Calculated properties

Cl1 Li5 S2 (P21/c) by DFT-r2SCAN → cell volume per atom 16.4 Å^3/atom
Se3 Zr2 (P-31c) by DFT-r2SCAN → cell volume per atom 23.7 Å^3/atom
Na2 Np1 O6 Sn1 (P21/c) by DFT-r2SCAN → cell volume per atom 12.7 Å^3/atom
La6 Sb2 Se1 Te3 (C2/m) by r²SCAN+rVV10 → cell volume per atom 33.2 Å^3/atom
Ba3 F8 (Cm) by DFT-r2SCAN → cell volume per atom 17.6 Å^3/atom
Er2Al (Pnma) by DFT-r2SCAN → cell volume per atom 25.3 Å^3/atom
H1 K1 (Fm-3m) by DFT-r2SCAN → cell volume per atom 22.6 Å^3/atom [lab value: volume 23.15 Å³/atom (diffraction)]
Nb2 Pd1 Te4 (C2/m) by DFT-r2SCAN → cell volume per atom 24.1 Å^3/atom
Rh3PdSn2 (Cmmm) by DFT-r2SCAN → cell volume per atom 15.8 Å^3/atom
YScAg6 (C2/m) by DFT-r2SCAN → cell volume per atom 19.1 Å^3/atom
Li1 Nd1 O1 Se1 (P4/nmm) by DFT-r2SCAN → cell volume per atom 18.3 Å^3/atom
F6 Sn1 Zn1 (Fm-3m) by DFT-r2SCAN → cell volume per atom 15.7 Å^3/atom [lab value: F6 Sn1 Zn1 (R-3): volume 13.55 Å³/atom (diffraction)]
In5 La4 Sc1 (P4/mmm) by DFT-r2SCAN → cell volume per atom 29.1 Å^3/atom
Ba2 In4 Ir1 Pd1 (Amm2) by DFT-r2SCAN → cell volume per atom 26.7 Å^3/atom
Cl7 Hg2 Rb3 (I4/mmm) by r²SCAN+rVV10 → cell volume per atom 30.3 Å^3/atom
Cs1 Rb1 S1 (P4/nmm) by r²SCAN+rVV10 → cell volume per atom 40.9 Å^3/atom
Ag1 Bi4 Pt3 Sr2 (P-4m2) by r²SCAN+rVV10 → cell volume per atom 25.7 Å^3/atom
Ni1 Pd2 (Immm) by DFT-r2SCAN → cell volume per atom 13.7 Å^3/atom
Ba3 Li2 O6 Ta1 (P-3m1) by DFT-r2SCAN → cell volume per atom 17.1 Å^3/atom
Li2 N4 Si1 W1 (I-4) by DFT-r2SCAN → cell volume per atom 11.4 Å^3/atom
Al1 Cl1 S1 (C2/m) by r²SCAN+rVV10 → cell volume per atom 23.7 Å^3/atom
Cl1 H1 N1 Pr1 (P63mc) by DFT-r2SCAN → cell volume per atom 18.1 Å^3/atom
Mg1 Mn1 O4 V1 (C2221) by r²SCAN+U → cell volume per atom 10.9 Å^3/atom
Ag1 B1 Ti1 (R3m) by DFT-r2SCAN → cell volume per atom 13.1 Å^3/atom